Simulation summary

gold (Au) in I4/mmm, no. 139 by DFT-PBEsol → volume 17.4 Å³/atom [observed: Au (Fm-3m): volume = 16.88 Å³/atom (293 K, diffraction)]
Fe3Pt2Ni in P4/mmm by DFT (LDA) (remark: not the ground state) → density of states within about 0.2 eV of the Fermi level 1.029 states/eV per atom, spin polarisation near the Fermi level -68.17 %, largest spin moment on one atom 2.873 μB
In4Au in Ccce, no. 68, -0.75% biaxial strain in the (001) plane by DFT-PBE → calculated band gap 0.00 eV
InYN2 in R-3m, no. 166 by DFT-PBEsol → lowest optical phonon at the zone centre (negative if imaginary) 109.5 cm⁻¹
Si3Sb4 in P63/m, no. 176 by PBEsol+D3 → density of states within about 0.4 eV of the Fermi level 0.334 states/eV per atom
PtLa3 in P63/mmc, no. 194 by PET-OMat-S (machine-learned potential) (remark: without LO-TO splitting) → highest zone-center phonon 128 cm-1
gray tin (elemental tin), at 3 GPa by GFN1-xTB (tight binding) → shear modulus (Hill average) 14.55 GPa, Young's modulus (Hill average) 40.85 GPa, elastic constant C11 85.04 GPa, elastic constant C12 63.90 GPa, elastic constant C44 18.02 GPa, Poisson's ratio (Hill average) 0.404 [observed: Sn (Fd-3m) at ambient pressure: C11 = 70 GPa (inelastic neutron scattering data), C12 = 29.3 GPa (inelastic neutron scattering), C44 = 36.2 GPa (inelastic neutron scattering); Sn (I41/amd) at ambient pressure: Young's modulus = 44.3 GPa (298 K, commercially pure), Poisson's ratio = 0.34 (298 K); Sn (tetragonal, I41/amd) at ambient pressure: shear modulus = 20.4 GPa (polycrystal)]
Ge3Sn3N8 in Pm, no. 6 by optB88-vdW → volume 14.7 Å³/atom